Simulation summary

| Formula | Space group | Method | Remark | Result | observed |
|---|---|---|---|---|---|
| rhombohedral GeSbTe3 | R3m, no. 160 | PBEsol + SOC | - | superconducting gap Δ 0.17 meV; relative width of the superconducting gap distribution 42 %; London penetration depth λ_L 52 nm; coherence length ξ 530 nm; γ (with electron-phonon mass enhancement) 9.9 mJ/(K² mol of formula units); density of states at the Fermi level for both spins 0.53 per eV per atom | - |
| Mg5TeSe4 | I-4m2 | r2SCAN+rVV10 and r2SCAN | - | elastic stiffness constant C11 75.6 GPa; elastic stiffness constant C12 27.7 GPa; elastic stiffness constant C13 42.1 GPa; elastic stiffness constant C33 58.0 GPa; elastic stiffness constant C44 23.2 GPa; elastic stiffness constant C66 9.9 GPa | - |
| cubic YB6 (yttrium hexaboride) | Pm-3m, no. 221 | r2SCAN meta-GGA | - | ω_max 1346 1/cm; average phonon frequency 607 1/cm; Θ_D from the first moment of the phonon DOS 1165 K; largest gap in the vibrational density of states (VDOS) 199 1/cm; zero-point energy (ZPE) 113.0 meV per atom; isochoric specific heat capacity (298 K) 0.614 J/(g K) | Debye temperature = 706 K (CaB6-type cubic, single crystal, calorimetric, low-temperature specific heat) |
| monoclinic Y2MgHfO6 | P2_1/c, no. 14 | r2SCAN meta-GGA | without LO-TO splitting | highest Γ-point phonon frequency 696 1/cm | - |